First-principles data

Q: What does r2SCAN meta-GGA give for Zr3IrPt2Zn3 [P-62m]?
A: The shear modulus is 33.5 GPa, the Young's modulus is 93.0 GPa, the Poisson ratio is 0.39, the density is 11.3 g/cm³, the hydrostatic bulk modulus is 113 GPa and the universal anisotropy index is 9.2.

Task: estimate the r2SCAN meta-GGA result for Y5RhAg4 [P4/mmm].
Answer: interband ε2 (3 eV) 6.5 and interband ε2 (5 eV) 7.2

Q: What does r2SCAN meta-GGA give for BaZn4Sn3 [P4/mmm]?
A: The computed band gap is 0.00 eV.

In the lab, ZnSeO3 (Pbca) shows a volume of 13.40 Å³/atom (diffraction).
Q: What does r2SCAN meta-GGA give for zinc selenite [P21/c]?
A: The volume is 14.2 Å³ per atom.

Task: estimate the r2SCAN meta-GGA result for barium zincate [R-3m].
Answer: r2SCAN gap without the coupling 2.85 eV

Task: estimate the r2SCAN meta-GGA result for LaPd4CuSn2 [R-3m].
Answer: mean Bader charge (La) 1.59 e, mean Bader charge (Pd) -0.70 e, mean Bader charge (Cu) 0.22 e and mean Bader charge (Sn) 0.48 e

Q: What does r2SCAN meta-GGA give for Hf2Al3Si2 [C2/m]?
A: The states at the Fermi level per eV per atom of its element (Hf 5d) is 0.70, the states at the Fermi level per eV per atom of its element (Al 3p) is 0.18 and the states at the Fermi level per eV per atom of its element (Si 3p) is 0.13.

Q: What does HSE06 hybrid DFT give for C12H13Br2OP [Cc]?
A: The computed band gap is 4.53 eV.